formula, space group, case, method, remark, result, experiment
PbCdTe2, Pmn21, "(100) surface, 4.6 Å film", DFT-LDA, doubtful: it includes the strain energy of another functional's geometry, surface energy 0.32 J/m², -
HfSi2Zr, "P2_1/m, #11", -, DFT (PBE), -, shortest distance between two atoms 2.473 Å, -
Cd10SeSTe8, Pm, -, r2SCAN meta-GGA, -, energy of formation -0.58 eV per atom, -
delafossite CoO2Pt, -, -, r2SCAN meta-GGA, -, lattice constant a 2.824 Å; lattice constant c 17.84 Å; density 11.56 g/cm³; mean distance to the nearest neighbour 1.924 Å; shortest distance between two atoms 1.898 Å, "a = 2.82, c = 17.8 Å (delafossite)"